{"formula": "GeSb2Se4", "case": "two-dimensional crystal", "xc": "LDA (VWN)", "remark": "doubtful: the gap is so narrow that the bands may be crossed or inverted", "calculated energy band gap [eV]": 0.03}
{"formula": "InSbSe3", "sg": "Immm, #71", "xc": "LAK", "mean density of states in a window of roughly ±0.2 eV centred on EF [states/eV per atom]": 0.327}
{"formula": "ordered HgSe0.5Te0.5", "sg": "P3m1, #156", "xc": "DFT-LDA", "remark": "doubtful", "G_VRH [GPa]": 13.07, "polycrystalline Young's modulus (Hill) [GPa]": 36.09, "elastic tensor component C11 [GPa]": 67.60, "elastic tensor component C12 [GPa]": 45.61, "elastic tensor component C13 [GPa]": 35.47, "elastic tensor component C33 [GPa]": 84.10}
{"formula": "NbMo intermetallic", "sg": "Pm-3m, #221", "xc": "MS2", "volume [Å³/atom]": 16.5}
{"formula": "γ-InSe", "sg": "R3m, #160", "xc": "DFT (r2SCAN)", "calculated energy band gap [eV]": 0.70, "experiment": "band gap 1.29 eV (γ)"}
{"formula": "ordered Ba0.5Sr0.5HfO3", "sg": "Fm-3m, #225", "case": "-3.6% biaxial strain in the (001) plane", "xc": "DFT (r2SCAN)", "volume [Å³/atom]": 13.4}
{"formula": "CsF (cesium fluoride)", "case": "two-dimensional crystal", "xc": "DFT-LDA", "ionization potential (IP) [eV]": 5.41}
{"formula": "tetragonal rutile VO2", "xc": "DFT (PBEsol)", "heat of formation [eV/atom]": -2.44, "experiment": "formation enthalpy -713 kJ/mol (tetragonal)"}
{"formula": "ScInGe", "sg": "F-43m", "xc": "DFT (PBE)", "mass density [g/cm³]": 5.098, "mean distance to the closest neighbouring atom [Å]": 2.908, "a-axis length [Å]": 6.715, "In-site bond length averaged over the 8 nearest neighbours [Å]": 2.908}
{"formula": "ordered Sn0.125Si0.875", "sg": "Cm, #8", "xc": "DFT (PBEsol)", "heat of formation [eV/atom]": 0.08}
{"formula": "Zr2MoN3 (zirconium molybdenum nitride)", "sg": "P-3m1, #164", "xc": "DFT (r2SCAN)", "volume [Å³/atom]": 11.4}
{"formula": "InGaAl2S6", "sg": "P-3m1", "xc": "DFT-LDA", "electron band mass [m₀]": 0.41}
{"formula": "KTi2TaO6 (potassium titanium tantalum oxide)", "sg": "P4mm, #99", "xc": "DFT (PBE)", "remark": "not the ground state", "net magnetic moment μ [μB/atom]": 0.16}
{"formula": "fluorite-type CoSi2", "sg": "Fm-3m, #225", "xc": "LAK", "volume [Å³/atom]": 12.7, "experiment": "volume 12.87 Å³/atom (diffraction)"}
{"formula": "MgO", "sg": "Fm-3m", "xc": "DFT (PBE)", "static dielectric constant κ": 10.7, "experiment": "static permittivity 9.6 (298 K)"}
{"formula": "ordered TlBr0.5Cl0.5", "sg": "P4/mmm, #123", "xc": "r²SCAN+rVV10", "electron band mass [m₀]": 0.25}
{"formula": "ordered PbSnTe0.5S0.5Se", "sg": "P4/mmm, #123", "case": "+1.5% biaxial strain in the (100) plane", "xc": "DFT-LDA", "E_strain [meV per atom]": 3.929, "average in-plane normal stress (+ tensile, − compressive) [GPa]": 1.482}
{"formula": "MnPtPdNi intermetallic", "sg": "Pmmm, #47", "xc": "DFT (PBEsol)", "volume [Å³/atom]": 13.2}
{"formula": "PbI2", "case": "sheet", "xc": "PBE0@PBE", "CBM depth below vacuum [eV]": 3.21}
{"formula": "BiSb5Se6", "sg": "P3m1, #156", "xc": "MACE-MPA-0+D3(BJ) (machine-learned potential)", "bulk elastic modulus [GPa]": 42}
{"formula": "In2AlP2Sb", "sg": "I-4m2", "case": "-0.75% biaxial strain in the (001) plane", "xc": "DFT (PBE)", "min. optical phonon freq. at Γ (imag. as negative) [cm-1]": 42.07}
{"formula": "TiWC2", "sg": "R-3m", "xc": "DFT (PBE)", "calculated energy band gap [eV]": 0.00}
{"formula": "GdYN2 (gadolinium yttrium nitride)", "sg": "P-6m2, #187", "case": "at 5 GPa", "xc": "PET-OMat-S (machine-learned potential)", "min. optical phonon freq. at Γ (imag. as negative) [cm-1]": 146.4}
{"formula": "SnZnO2 (tin zinc oxide)", "sg": "P21/m, #11", "xc": "DFT-LDA", "remark": "doubtful: it includes the strain energy of another functional's geometry", "heat of formation [eV/atom]": -1.33}
{"formula": "V2WNb2C5 (vanadium tungsten niobium carbide)", "sg": "R-3m, #166", "case": "+2% biaxial strain in the (0001) plane", "xc": "PET-OMAD-S (machine-learned potential)", "volume [Å³/atom]": 10.2}
{"formula": "CuO", "sg": "P42/mmc", "xc": "DFT (PBE)", "remark": "without LO-TO splitting", "highest-frequency Γ mode without LO–TO splitting [cm-1]": 517, "experiment": "CuO (monoclinic tenorite, C2/c): highest zone-centre phonon 633.5 cm⁻¹ (powder, in situ Raman)"}
{"formula": "Cu2WS4", "case": "sheet", "xc": "PW91+U", "reciprocal of the direction-averaged inverse hole effective mass [m₀]": 0.583}
{"formula": "SrLaScO4 (strontium lanthanum scandium oxide)", "sg": "I4mm, #107", "case": "on the lattice of SrLaAlO4", "xc": "DFT (PBEsol)", "mean distance to the closest neighbouring atom [Å]": 2.076, "Sc-site bond length averaged over the 6 nearest neighbours [Å]": 1.985}
{"formula": "tetragonal perovskite BaTiO3", "case": "+1% uniaxial strain along [001]", "xc": "PW91", "volume [Å³/atom]": 13.4, "experiment": "unstrained BaTiO3 (P4mm): volume 12.85 Å³/atom (diffraction)"}
{"formula": "Sb2S3", "case": "two-dimensional crystal", "xc": "DFT (PBEsol)", "CBM depth below vacuum [eV]": 5.17}
{"formula": "WZrS3Se", "sg": "P3m1", "case": "+1.2% biaxial strain in the (0001) plane", "xc": "r²SCAN+rVV10", "remark": "doubtful", "mean density of states in a window of roughly ±0.2 eV centred on EF [states/eV per atom]": 0.216}
{"formula": "Sb2Te2ClI", "sg": "P3m1", "xc": "PBE+D3(BJ)", "bulk elastic modulus [GPa]": 24}